TPSS run on Mg2CdZn3O6 (Pmmm), +1.6% biaxial strain in the (001) plane finished: calculated smallest direct gap = 1.283 eV
r²SCAN run on W2NbAl9 (P-1) finished: density = 6.425 g/cm³, mean distance to the nearest neighbour = 2.651 Å, lattice constant a = 4.970 Å, lattice constant b = 5.390 Å, lattice constant c = 7.213 Å, mean distance from the W site to its 12 nearest neighbours = 2.777 Å
LDA run on vacancy-ordered double perovskite K2PtBr6 (Fm-3m), +3% biaxial strain in the (001) plane (remark: doubtful) finished: mean electronic relative permittivity = 4.935, long-wavelength refractive index (mean over directions) = 2.221
SevenNet-0 (machine-learned potential) run on In2GaSb3 (Cc) finished: lowest optical phonon at the zone centre (negative if imaginary) = 38.88 cm⁻¹
HSE06@PBE run on YInN2 (P2_1/m) finished: calculated smallest direct gap = 1.675 eV
RPBE run on TaCoCr (P3m1) finished: density of states within about 0.2 eV of the Fermi level = 0.806 states/eV per atom, mean Fermi velocity = 2.728 10⁵ m/s, spin polarisation near the Fermi level = -18.06 %, largest spin moment on one atom = 2.018 μB
GGA-PBEsol run on CaCd2P2 (P-3m1), +1.6% uniaxial strain along [11-20] finished: energy relative to the unstrained cell = 1.665 meV/atom, uniaxial stress, positive in tension = 1.670 GPa
PET-OMat-S (machine-learned potential) run on YSc2In3N6 (Cm) finished: formation energy = -0.80 eV/atom
GGA-PBE run on CaCrP (I41md) finished: lattice constant a = 4.155 Å, lattice constant c = 42.74 Å
r²SCAN run on GeSi5C5Sn (P3m1) (remark: doubtful: it includes the strain energy of another functional's geometry) finished: formation energy = 0.18 eV/atom
GGA-PBE run on Ti2MnFe (P4/mmm) finished: density = 6.550 g/cm³, mean distance to the nearest neighbour = 2.571 Å, lattice constant a = 2.967 Å, lattice constant c = 5.947 Å, mean distance from the Fe site to its 8 nearest neighbours = 2.571 Å
GGA-PBEsol run on B1 vanadium carbide, at 3 GPa finished: lattice constant a = 4.117 Å, density = 5.994 g/cm³, mean distance to the nearest neighbour = 2.058 Å; vs expt.: VC (NaCl type, Fm-3m) at ambient pressure: a = 4.15 Å; VC (face-centred cubic, Fm-3m) at ambient pressure: density 5.77 g/cm³
GGA-PBE run on germanium monosulfide (R3m), +0.75% biaxial strain in the (0001) plane finished: volume = 21.2 Å³/atom; vs expt.: unstrained GeS (Pnma): volume 20.54 Å³/atom (diffraction)
GGA-PBEsol run on WSSe, sheet, +2% biaxial strain in its plane finished: calculated smallest direct gap = 1.572 eV
PET-OMAD-S (machine-learned potential) run on NaMg14Nb (P-6m2), +3% biaxial strain in the (11-20) plane, other dimensions held finished: energy relative to the unstrained cell = 10.44 meV/atom, mean in-plane stress, positive in tension = 2.363 GPa
WC run on B1 yttrium arsenide finished: volume = 23.8 Å³/atom; vs expt.: volume 24.21 Å³/atom (diffraction)